DFT results

* KRhTe2 (P-3m1, trigonal): DFT-HSE06 energy of formation -0.84 eV/atom
* Hg2Mg3ZnS4Se2 (Pm): DFT-PBEsol volume 24.0 Å³/atom
* S (C2221, orthorhombic), biaxially strained by +0.75% in the (001) plane: DD-RSH-CAM calculated smallest direct gap 3.584 eV
* BaMgSe2 (P63/mmc, hexagonal): HSE12+SOC volume 27.3 Å³/atom
* HfRh6Ga (P4/mmm, tetragonal): DFT-HSE06 (remark: doubtful: it includes the strain energy of another functional's geometry) energy of formation -0.68 eV/atom
* VTiSiC3 (P3m1, trigonal), 1.5 GPa: DFT (LDA) volume 11.2 Å³/atom
* HfTi2S2Se4 (P3m1, trigonal): DFT-HSE06 (remark: doubtful: it includes the strain energy of another functional's geometry) energy of formation -1.42 eV/atom
* BeZn4SeTe4 (Imm2, orthorhombic): DFT-HSE06 (remark: doubtful: it includes the strain energy of another functional's geometry) energy of formation -0.61 eV/atom
* ZrFe3Co2 (Imm2, orthorhombic): DFT-r2SCAN (remark: doubtful: the cell and its end members may not have kept one structure) energy of mixing from ZrCo5 and ZrFe5 in the F-43m structure -42.00 meV/atom
* LaOBr (P4/nmm), at 0.5 GPa: M06-2X calculated band gap 7.95 eV; vs measured: LaOBr (P4/nmm) at ambient pressure: optical gap 5.35 eV (powder, diffuse reflectance edge)
* Cs2ZnF4 (I4/mmm, tetragonal): HSEsol+SOC mean electron mass 0.43 m_e
* InGa5P6 (P3m1, trigonal): DFT-r2SCAN lowest optical phonon at the zone centre (negative if imaginary) 45.22 cm⁻¹, mean lattice thermal conductivity at 300 K 50.02 W/(m K), lattice thermal conductivity across the c axis at 300 K 58.51 W/(m K), mean lattice thermal conductivity at 300 K with a single isotope of each element 52.89 W/(m K)
* Ru2Si (Fm-3m): DFT-r2SCAN (remark: without LO-TO splitting) top optical phonon 401 cm-1
* ScGa2 (P6/mmm, hexagonal): WC+SOC density of states within about 0.2 eV of the Fermi level 0.406 states/eV per atom, mean Fermi velocity 5.594 10⁵ m/s
* TiNbMoGa (Cmm2, orthorhombic): DFT-PBEsol (remark: doubtful: it relaxed to a cell whose proportions differ from the given one's by over 8%) density of states within about 0.4 eV of the Fermi level 0.522 states/eV per atom
* YTi5Al4 (P4/mmm, tetragonal): r2SCAN+D3(BJ)-ATM volume 17.2 Å³/atom
* RbK2P (Fm-3m, cubic): PBEsol+D3(BJ)-ATM (remark: without LO-TO splitting) top optical phonon 154 cm-1
* FrCs3Br4 (Cmmm, orthorhombic): N12 lowest optical phonon at the zone centre (negative if imaginary) 20.99 cm⁻¹, mean electronic relative permittivity 2.488, long-wavelength refractive index (mean over directions) 1.577
* ordered Mg0.25Cd0.25Zn0.5Te0.25Se0.75 (Cm, monoclinic), [010]–[001] shear strain: +2.25%: MN15-L calculated band gap 1.88 eV
* KNaCdSn (F-43m, cubic): DFT-PBEsol energy of formation -0.15 eV/atom
* BeZnSeTe (P3m1, trigonal), 1.5 GPa: DFT-r2SCAN mean lattice thermal conductivity at 300 K 22.27 W/(m K), lattice thermal conductivity across the c axis at 300 K 24.20 W/(m K), lattice thermal conductivity along the c axis at 300 K 18.41 W/(m K), mean lattice thermal conductivity at 300 K with a single isotope of each element 24.55 W/(m K)
* Hf2ZrSe2Te4 (P3m1, trigonal), +1.6% uniaxial deformation along [11-20]: r2SCAN+D3(BJ) (remark: without LO-TO splitting) top optical phonon 236 cm-1
* Pb2SnS3 (Imm2, orthorhombic): DFT-PBEsol lattice constant a 4.134 Å, lattice constant b 17.55 Å, lattice constant c 4.149 Å, density 6.945 g/cm³, mean distance to the nearest neighbour 2.859 Å
* KMnSe2 (I-4m2, tetragonal): HISS (remark: doubtful: it relaxed to a cell whose proportions differ from the given one's by over 8%) density of states within about 0.2 eV of the Fermi level 0.232 states/eV per atom, spin polarisation near the Fermi level 100 %, largest spin moment on one atom 4.489 μB
* ordered Ga0.5Al0.5As (P21/m, monoclinic), at the lattice parameters of GaAlP2: TASK calculated smallest direct gap 0.722 eV
* ordered GaSe0.75S0.25 (P63mc, hexagonal): SevenNet-0+D3(BJ) (machine-learned potential) energy of formation -0.61 eV/atom
* Zr3S2Se4 (P-3m1, trigonal), biaxially strained by +2% in the (0001) plane: GFN1-xTB (tight binding) (remark: doubtful: it relaxed to a cell whose proportions differ from the given one's by over 8%; without LO-TO splitting) top optical phonon 262 cm-1
* Na2FeO2 (P-3m1): DFT (LDA) (remark: not the ground state) density of states within about 0.2 eV of the Fermi level 0.538 states/eV per atom, spin polarisation near the Fermi level -59.96 %, largest spin moment on one atom 3.797 μB
* Co2SiGe2 (P-3m1, trigonal), at the lattice parameters of Co2GaGe2: BLYP calculated band gap 0.00 eV
* Cs2Au2TiS4 (C222, orthorhombic): PBEsol+DMFT calculated band gap 1.22 eV
* RbNaHgF6 (P312): SOGGA energy of formation -1.71 eV/atom
* zinc-blende GaN: PET-OMAD-S (machine-learned potential) shear modulus (Hill average) 99.98 GPa, Young's modulus (Hill average) 252.9 GPa, elastic constant C11 260.4 GPa, elastic constant C12 138.8 GPa, elastic constant C44 139.5 GPa, Poisson's ratio (Hill average) 0.265; vs measured: C11 285 GPa (4.7 K, picosecond acoustics); GaN (F-43m): Young's modulus 293 GPa (film, Berkovich nanoindentation), C12 149 GPa (film, 515 nm, 295 K, surface Brillouin scattering), C44 157.7 GPa (film, 515 nm, 295 K, surface Brillouin scattering); GaN (P63mc): Poisson's ratio 0.183 (298 K); GaN (wurtzite, P63mc): shear modulus 121 GPa (single crystal, indentation)